[PET-OMAD-S (machine-learned potential)] CuAuSn (I4/mmm, tetragonal), +1.5% biaxial strain in the (001) plane: V/N = 17.9 Å³/atom
[EAM (force field)] Zr2AuAl3 (R-3m, rhombohedral) (remark: without LO-TO splitting): maximum zone-center phonon frequency (no LO-TO splitting) = 365 cm-1
[GGA-PBEsol] Ti2Nb2VFe (C2/m, monoclinic): isotropic aggregate VP = 5.990 km s⁻¹, shear sound speed (polycrystalline) = 2.874 km s⁻¹, Debye temperature from elastic constants = 384.8 K
[GAM] CaWO4 (P2/c, monoclinic) (remark: doubtful: it includes the strain energy of another functional's geometry): enthalpy of formation = -2.23 eV atom⁻¹; vs expt.: CaWO4 (I41/a): formation enthalpy -387 kcal/mol (298 K)
[PET-MAD-S 1.6 (machine-learned potential)] MoWAl4 (Cmmm, orthorhombic) (remark: without LO-TO splitting): maximum zone-center phonon frequency (no LO-TO splitting) = 358 cm-1
[vdW-DF3-opt2] Ta (Im-3m, cubic): V/N = 17.8 Å³/atom; vs expt.: volume 18.06 Å³/atom (diffraction)
[HSE] CaGa2Al2 (P4/nmm): electronic density of states near the Fermi level (within about 0.2 eV) = 0.179 states/eV per atom
[MACE-MPA-0 (machine-learned potential)] Sr2Cu2ZrSe5 (C2/m, monoclinic) (remark: without LO-TO splitting): maximum zone-center phonon frequency (no LO-TO splitting) = 189 cm-1